{"formula": "ordered Cd0.5Hg0.5S(11-20) slab", "sg": "P3m1", "case": "thickness t = 6.3 Å", "xc": "HSE06@PBE", "calculated bandgap energy [eV]": 2.43}
{"formula": "ordered MoS1.5Se0.5", "sg": "P3m1", "case": "Cl dopant on a Se site (ClSe), on 1 of 4 sublattice sites", "xc": "rev-vdW-DF2", "unit-cell parameter a [angstrom]": 3.186, "c-axis length [angstrom]": 12.45, "average bond length at the dopant site (3 nearest neighbors) [angstrom]": 2.499, "atomic volume change ΔΩ/Ω_0 [%]": -1.162}
{"formula": "GaBAsSb", "sg": "R3m", "xc": "PET-MAD-S 1.6 (machine-learned potential)", "B_0 [GPa]": 81}
{"formula": "ordered Ga0.5Al0.5P(010) slab", "sg": "Pmc2_1", "case": "thickness t = 13.3 Å", "xc": "revPBE+D3(BJ)", "CBM depth below vacuum [eV]": 3.68}
{"formula": "InYSc2N4", "sg": "Pmm2", "case": "neutral missing Y atom (VY), 32-atom cell, μ_i = μ_i(pure element)", "xc": "PBE", "defect formation energy [eV]": 8.93}
{"formula": "WO3", "sg": "P4/nmm", "case": "neutral interstitial H atom (H_{i}), 32-atom host supercell", "xc": "r2SCAN+rVV10", "calculated largest gap near E_F [eV]": 0.573, "calculated HOMO-LUMO gap [eV]": 0.573, "experimental value": "undoped WO3 (monoclinic, P21/c): band gap 2.8 eV"}
{"formula": "BaIr2P2", "sg": "I4/mmm", "xc": "optB88-vdW", "electronic density of states near the Fermi level (within about 0.4 eV) [states/eV per atom]": 0.452}
{"formula": "VTiCN(11-20) slab", "sg": "R3m", "case": "thickness t = 5.9 Å", "xc": "MACE-MPA-0 (machine-learned potential)", "surface energy per unit area [J/m^2]": 2.51}
{"formula": "BaGa4Sn", "sg": "P3m1", "xc": "WC", "electronic density of states near the Fermi level (within about 0.4 eV) [states/eV per atom]": 0.447}
{"formula": "3R-MoSe2", "xc": "rev-vdW-DF2", "unit-cell parameter a [angstrom]": 3.307, "c-axis length [angstrom]": 19.46, "density [g/cm3]": 6.864, "mean nearest-neighbour distance [angstrom]": 2.540, "average spacing between adjacent layers [angstrom]": 6.486, "experimental value": "a = 3.296 Å (3R); MoSe2 (P63/mmc): density 6.9 g/cm³"}
{"formula": "Mg2CdZnO4", "sg": "Cm", "case": "neutral missing Zn atom (VZn) (site 1 of 2), 32-atom host supercell", "xc": "HSE06", "calculated largest gap near E_F [eV]": 2.002, "calculated HOMO-LUMO gap [eV]": 0.000, "total spin moment m_s of the cell [Bohr magnetons]": 2, "highest spin moment of any atom [Bohr magnetons]": 0.376}
{"formula": "Fe2Ni(0001) slab", "sg": "P-3m1", "case": "thickness t = 4.8 Å", "xc": "PBEsol", "net magnetic moment μ [μ_B/atom]": 2.10}
{"formula": "NbBSi2", "sg": "R3m", "xc": "PBEsol", "unit-cell parameter a [angstrom]": 3.119, "c-axis length [angstrom]": 19.41, "density [g/cm3]": 4.870, "mean nearest-neighbour distance [angstrom]": 2.288, "min. internuclear distance [angstrom]": 2.110}
{"formula": "Mo4S4SeTe3", "sg": "P3m1", "case": "Cl substituting for S (site 3 of 4), 8.33% Cl", "xc": "PBE+D3(BJ)", "unit-cell parameter a [angstrom]": 3.291, "c-axis length [angstrom]": 25.56, "average bond length at the dopant site (3 nearest neighbors) [angstrom]": 2.509, "atomic volume change ΔΩ/Ω_0 [%]": 0.051}
{"formula": "Si-II", "case": "neutral interstitial O atom (O_{i}), 32-atom cell, μ_i = μ_i(pure element)", "xc": "PBEsol", "remark": "doubtful", "defect formation energy [eV]": -1.92}
{"formula": "Ir2NiSi6", "sg": "C2/m", "case": "neutral Ni antisite on the Si site (NiSi) (next to 2 Ir, 2 Ni and 6 Si), 36-atom host supercell", "xc": "revPBE", "electronic density of states near the Fermi level (within about 0.4 eV) [states/eV per atom]": 0.373}
{"formula": "ZnSnTe2", "sg": "P4/mmm", "xc": "SCAN", "remark": "doubtful: it includes the strain energy of another functional's geometry", "energy of mixing ΔE_mix (reference states: SnTe and ZnTe, both in space group Fm-3m) [meV per atom]": 55.09}
{"formula": "PtPdSi", "sg": "I-4m2", "xc": "r2SCAN+rVV10", "remark": "doubtful: it includes the strain energy of another functional's geometry", "enthalpy of formation [eV per atom]": -0.71}
{"formula": "CoWP", "sg": "Pnma", "case": "(010) surface, 3.7 Å film", "xc": "PBEsol", "electronic density of states near the Fermi level (within about 0.2 eV) [states/eV per atom]": 0.971}
{"formula": "Cu3TaTe2Se2", "sg": "Cmm2", "xc": "LDA (VWN)", "remark": "doubtful: it includes the strain energy of another functional's geometry", "energy of mixing ΔE_mix (reference states: Cu3TaTe4 and Cu3TaSe4, both in space group P-43m) [meV per atom]": 1.427}
{"formula": "SnPtS2Se2", "sg": "Pm", "xc": "MACE-MPA-0+D3(BJ) (machine-learned potential)", "lowest zone-center optical phonon frequency (negative if imaginary) [cm^-1]": 84.28}
{"formula": "ordered Ga1.5Al0.5O3", "sg": "R3", "case": "Si dopant on an Al site (SiAl), on 1 of 4 sublattice sites", "xc": "PBEsol", "substitution energy E_sub [eV]": 2.93}
{"formula": "SnCO4", "sg": "I-4", "case": "(100) surface, 7.3 Å film", "xc": "PBE", "calculated bandgap energy [eV]": 2.41}
{"formula": "HfZrSe2Te2", "sg": "Pm", "case": "sheet, 2 layers", "xc": "PBEsol", "remark": "doubtful", "E_vac − E_F [eV]": 4.87}
{"formula": "ordered Zr0.5Ti0.5Si2(010) slab", "sg": "Amm2", "case": "thickness t = 7.2 Å", "xc": "SevenNet-l3i5 (machine-learned potential)", "surface energy per unit area [J/m^2]": 1.95}
{"formula": "In2GaAs2Sb", "sg": "P3m1", "case": "neutral missing In atom (VIn) (site 4 of 4), 36-atom host supercell", "xc": "PBE+D3", "remark": "doubtful", "total spin moment m_s of the cell [Bohr magnetons]": 0.333, "highest spin moment of any atom [Bohr magnetons]": 0.136}
{"formula": "HfZrSe3Te", "sg": "Pm", "case": "freestanding sheet, 1-layer slab", "xc": "PBE+D3(BJ)", "enthalpy of formation [eV per atom]": -1.10}
{"formula": "ScAlGa6O12", "sg": "P1", "xc": "LDA", "effective mass of electrons [m_e]": 0.28}
{"formula": "rock-salt LaS", "sg": "Fm-3m", "case": "(001) surface, 8.7 Å film", "xc": "PBE+SOC", "calculated bandgap energy [eV]": 0.00, "experimental value": "bulk LaS (Fm-3m): band gap 0 eV (a metal, no gap)"}
{"formula": "CuPt-ordered In0.5Al0.5P(11-20) slab", "sg": "R3m", "case": "thickness t = 4.0 Å", "xc": "PBEsol", "mean nearest-neighbour distance [angstrom]": 2.352, "separation of the film's two opposite outermost atomic planes [angstrom]": 2.639, "min. internuclear distance [angstrom]": 2.297}
{"formula": "ordered In0.5Al0.5N", "sg": "Pmc2_1", "xc": "PBE", "unit-cell parameter a [angstrom]": 3.322, "cell parameter along the b axis [angstrom]": 5.816, "c-axis length [angstrom]": 5.424}
{"formula": "GeS2(10-11) slab", "sg": "P3_221", "case": "thickness t = 8.0 Å", "xc": "PBEsol", "valence band maximum below the vacuum level [eV]": 6.28}